Simulation summary

According to DFT-PBEsol, perovskite ZnKF3 (-1.2% biaxial strain in the (110) plane) has a lowest optical phonon at the zone centre (negative if imaginary) of 115.7 cm⁻¹, a mean electronic relative permittivity of 2.408 and a long-wavelength refractive index (mean over directions) of 1.552. When unstrained ZnKF3 (Pm-3m) is measured, the electronic permittivity is 2.17 (single crystal, infrared reflectivity at room temperature) and the refractive index is 1.53 (at 589 nm).
At the SevenNet-l3i5 (machine-learned potential) level, In6O3N2 [C2/m] shows a lowest optical phonon at the zone centre (negative if imaginary) of -118.3 cm⁻¹.
According to DFT-PBEsol, Al4Au2Pd [R-3m] has a lowest optical phonon at the zone centre (negative if imaginary) of 72.63 cm⁻¹.
At the MACE-MPA-0 (machine-learned potential) level, Zr2WMo [P4mm] shows a lowest optical phonon at the zone centre (negative if imaginary) of 100.4 cm⁻¹.
According to r²SCAN+D3(BJ), C10H24Cu2N4O8 [P-1] (at 1 GPa) (remark: not the ground state) has a lowest optical phonon at the zone centre (negative if imaginary) of 63.97 cm⁻¹.
At the PET-MAD-S 1.6+D3(BJ) (machine-learned potential) level, CsClF6 [R-3] shows a lowest optical phonon at the zone centre (negative if imaginary) of 77.35 cm⁻¹.
At the DFT-PBEsol level, Ag3TeO3F3 [R3] shows a lowest optical phonon at the zone centre (negative if imaginary) of 43.90 cm⁻¹.
According to DFT (r2SCAN), Ni5Fe3Mn2 [P4/mmm] (remark: doubtful: it relaxed to a cell whose proportions differ from the given one's by over 8%) has a lowest optical phonon at the zone centre (negative if imaginary) of 70.49 cm⁻¹.
At the DFT-PBEsol level, NiVSi [P6_3/mmc] shows a lowest optical phonon at the zone centre (negative if imaginary) of 32.52 cm⁻¹.
At the EAM (force field) level, PdPt3Fe4 [C2/m] shows a lowest optical phonon at the zone centre (negative if imaginary) of 71.67 cm⁻¹.
At the vdW-DF2 level, Ni3ScB2 [P6/mmm] shows a lowest optical phonon at the zone centre (negative if imaginary) of 116.3 cm⁻¹.
At the PET-OMAD-S (machine-learned potential) level, In5AlP5Bi [P3m1] shows a lowest optical phonon at the zone centre (negative if imaginary) of 18.73 cm⁻¹.
At the EAM (force field) level, Ta5Pd2 [I4/mmm] shows a lowest optical phonon at the zone centre (negative if imaginary) of 61.53 cm⁻¹.
According to SevenNet-l3i5 (machine-learned potential), HfCu2AgSe4 [I-42m] has a lowest optical phonon at the zone centre (negative if imaginary) of 31.48 cm⁻¹.
According to DFT-PBEsol, Mg2Hg3ZnS6 [P3m1] has a lowest optical phonon at the zone centre (negative if imaginary) of 18.32 cm⁻¹.
At the MACE-MPA-0 (machine-learned potential) level, Pb3GeO [Pm-3m] shows a lowest optical phonon at the zone centre (negative if imaginary) of -56.20 cm⁻¹.
At the HSE06+D3(BJ) level, C2H6N10S2 [P-1] (at 6 GPa) shows a lowest optical phonon at the zone centre (negative if imaginary) of 127.5 cm⁻¹.
At the PET-OMat-S (machine-learned potential) level, Ga4ZnAu3Sr2 [P-4m2] shows a lowest optical phonon at the zone centre (negative if imaginary) of 17.27 cm⁻¹.
At the SG4 level, BiHfMg [P4/nmm] shows a lowest optical phonon at the zone centre (negative if imaginary) of 64.99 cm⁻¹.
At the MACE-MPA-0 (machine-learned potential) level, NpNaKCl6 [Cm] shows a lowest optical phonon at the zone centre (negative if imaginary) of 22.33 cm⁻¹.
At the PET-MAD-S 1.6+D3(BJ) (machine-learned potential) level, C48H20Cl4 [P-1] (at 2 GPa) shows a lowest optical phonon at the zone centre (negative if imaginary) of 49.46 cm⁻¹.
According to vdW-DF-cx, GaHgIr2 [Fm-3m] has a lowest optical phonon at the zone centre (negative if imaginary) of 112.3 cm⁻¹.
According to PET-OMat-S (machine-learned potential), Sn8Co [P-62m] has a lowest optical phonon at the zone centre (negative if imaginary) of 39.12 cm⁻¹.
According to MACE-MPA-0 (machine-learned potential), Fe5Pd2Pt2 [C2/m] has a lowest optical phonon at the zone centre (negative if imaginary) of 87.99 cm⁻¹.